DFT results

Formula; Symmetry; System; observed; Functional; Remark; Highest phonon wavenumber at q = 0 (without LO–TO splitting) [cm-1]
rutile-type O2Si; -; at 5 GPa; O2Si (P42/mnm) at ambient pressure: highest zone-centre phonon = 966.2 cm⁻¹ (Raman); r2SCAN meta-GGA; without LO-TO splitting; 977
TiAu3Al8; C222; -; -; EAM (force field); without LO-TO splitting; 270
ordered In0.75Ga0.25As; R3m; +1.6% biaxial strain in the (0001) plane; -; DFT (PBEsol); without LO-TO splitting; 242
YScGaN3; P3m1; -; -; PET-OMat-S (machine-learned potential); without LO-TO splitting; 599
HfSi4Ta3; Pmmn; -; -; PET-OMAD-S (machine-learned potential); without LO-TO splitting; 385
MgSi2; P-3m1; -; -; WC; without LO-TO splitting; 443
AsCd3Sb; Cmme; -; -; PET-MAD-S 1.6 (machine-learned potential); without LO-TO splitting; 179
Ba2BiO6Ta; I4/m; +2.4% uniaxial strain along [001], other dimensions held; -; r2SCAN meta-GGA; without LO-TO splitting; 753